Computed values

When NbSiC2 (P6_3mc) is calculated with DFT (PBEsol) (remark: without LO-TO splitting), the highest zone-center phonon is 708 cm⁻¹.
We ran DFT-LDA on L10 NiCu(110) surface (P4/mmm) (6.9 Å thick film) and found that its mean distance to the nearest neighbour is 2.395 Å, its distance between the film's outermost nuclei is 5.163 Å and its shortest distance between two atoms is 2.372 Å.
When Li2ZnSi3(11-20) surface (P3m1) (6.1 Å thick film) is calculated with DFT (PBE), the surface energy is 0.76 J/m².
We ran SevenNet-0 (machine-learned potential) on SrBi3 (Pm-3m) and found that its volume is 32.6 Å³ per atom.
When Al(10-11) surface (R-3m) (5.8 Å thick film) is calculated with r2SCAN meta-GGA, the work function is 4.28 eV. In experiments on Al (phase not stated), the work function is 4.25 eV (vacuum work function).
We ran DFT (PBEsol) on B33 ZrNi (Cmcm) and found that its density of states within about 0.2 eV of the Fermi level is 0.704 states/eV per atom and its mean Fermi velocity is 3.106 10⁵ m/s.
We ran DFT (PBEsol) on GaAlN2(11-20) surface (P3m1) (6.3 Å thick film) and found that its surface energy is 2.10 J/m².
We ran PBE+D4 on a two-dimensional (2D) nanosheet of Hg2PBr (R3m) (layer count 2) and found that its cleavage energy is 0.33 J/m².
When InAlN2(100) surface (Pna2_1) (14.4 Å thick film) is calculated with PET-OMAD-S (machine-learned potential), the surface energy is 1.73 J/m².
When L12 CuNi3(111) surface (8.1 Å thick film) is calculated with DFT (PBEsol), the work function is 5.22 eV.
When CaCO(100) surface (I4mm) (7.2 Å thick film) is calculated with DFT (PBEsol), the density of states within about 0.2 eV of the Fermi level is 0.398 states/eV per atom.
When the (10-10) surface of wurtzite CdSe (P63mc) (11.2 Å film) is calculated with HSE06@PBE, the electron affinity is 4.28 eV. As measured, CdSe (wurtzite, P63mc) has an electron affinity of 4.95 eV (300 K).
When AuCu3-type YIn3(111) surface (Pm-3m) (8.1 Å thick film) is calculated with DFT (PBE), the mean distance to the nearest neighbour is 3.217 Å, the distance between the film's outermost nuclei is 5.671 Å and the shortest distance between two atoms is 3.195 Å.
When MnNiTe2(10-10) surface (P-3m1) (13.9 Å thick film) is calculated with DFT (PBEsol), the mean distance to the nearest neighbour is 2.611 Å, the distance between the film's outermost nuclei is 12.64 Å and the shortest distance between two atoms is 2.548 Å.
When a Bi-for-Sn substitution (next to 2 C and 2 Ge) in SnSi2CGe2 (P1) (1 out of 6) is calculated with r2SCAN meta-GGA, the lattice constant a is 3.697 Å, the lattice constant b is 7.721 Å, the lattice constant c is 8.550 Å, the mean distance from the doped site to its 4 nearest neighbours is 2.698 Å and the change in volume per atom is 0.744 %.
We ran HSE06@PBE on a S-for-N substitution (site 2 of 2) in BN (P-6m2) (1 out of 18) and found that its theoretical widest gap near the Fermi level is 3.591 eV, its theoretical gap between filled and empty levels is 1.043 eV, its net spin moment of the cell is 1 μB and its largest spin moment on one atom is 0.059 μB. Experimentally, undoped BN (P-6m2) has an optical gap of 6.04 eV (deep-UV cryogenic micro-photoluminescence of the exciton).
We ran DFT (PBE) on MgZnSSe(11-20) surface (P3m1) (6.1 Å thick film) and found that its mean distance to the nearest neighbour is 2.366 Å, its distance between the film's outermost nuclei is 4.365 Å and its shortest distance between two atoms is 2.262 Å.
When Sn3Ge5 (P-43m) is calculated with GFN1-xTB (tight binding), the shear modulus (Hill average) is 23.57 GPa, the Young's modulus (Hill average) is 63.29 GPa, the energy of mixing from Sn and Ge in the Fd-3m structure is -183.0 meV/atom, the Poisson's ratio (Hill average) is 0.342, the Vickers hardness (empirical estimate) is 3.559 GPa and the longitudinal speed of sound in a polycrystal is 4.226 km/s.
When L12 Fe3Pt (Pm-3m) is calculated with SevenNet-0 (machine-learned potential), the volume is 13.1 Å³ per atom. When it is measured, the volume is 14.49 Å³/atom (diffraction).
We ran DFT (PBEsol) on Al substituting for Si (site 3 of 4) in Si4GeSn3 (R3m) (25% Al) and found that its density of states within about 0.4 eV of the Fermi level is 0.201 states/eV per atom.
When a two-dimensional (2D) nanosheet of Bi3SbSeTe5 (Cm) (layer count 2) is calculated with optB88-vdW, the hole mass (harmonic mean over directions) is 0.289 m_e.
We ran DFT-LDA on a neutral As vacancy (next to 3 Al and 1 Ga) in GaAl2As3 (P3m1) (under +1% of biaxial strain in the (0001) plane ({111} on the underlying cubic axes), 54-atom cell, from the pure elements) (remark: doubtful: it includes the strain energy of another functional's geometry) and found that its formation energy is 3.98 eV.
We ran HSEsol on CsKSe(110) surface (F-43m) (14.2 Å thick film) and found that its ionization energy is 3.95 eV.
When Li4SrN2 (I41/amd) is calculated with MACE-MPA-0 (machine-learned potential), the shear modulus (Hill average) is 25.33 GPa, the Young's modulus (Hill average) is 65.03 GPa, the elastic constant C11 is 112.1 GPa, the elastic constant C12 is 15.44 GPa, the elastic constant C13 is 22.67 GPa and the elastic constant C33 is 105.2 GPa.
When a neutral P-on-Sb antisite in InGaPSb (Pmm2) (under -1.6% of biaxial strain in the (001) plane (on the ordered crystal's own axes), 32-atom cell, from the pure elements) is calculated with DFT (PBE), the formation energy is -0.52 eV.
When ZrTiTe4 (P2/m) is calculated with DFT-LDA (remark: doubtful: it includes the strain energy of another functional's geometry), the formation energy is -0.80 eV per atom.
We ran rigid-ion Morse (force field) on MgZn3O4(11-20) surface (R3m) (6.4 Å thick film) and found that its surface energy is 1.28 J/m².
When GaAlPSb (P3m1) is calculated with DFT (PBEsol), the bulk modulus is 62 GPa.
We ran mBJ on MgZnCd2O4 (Pm) and found that its hole mass (harmonic mean over directions) is 1.178 m_e.
When Rb2ScInF6 (Fm-3m) is calculated with DFT (PBE), the volume is 20.2 Å³ per atom.
When NiCuZn2(110) surface (Pmmm) (6.3 Å thick film) is calculated with r2SCAN meta-GGA, the density of states within about 0.2 eV of the Fermi level is 0.430 states/eV per atom.
We ran SevenNet-0 (machine-learned potential) on CoNi2Cu (Pmm2) and found that its volume is 11.1 Å³ per atom.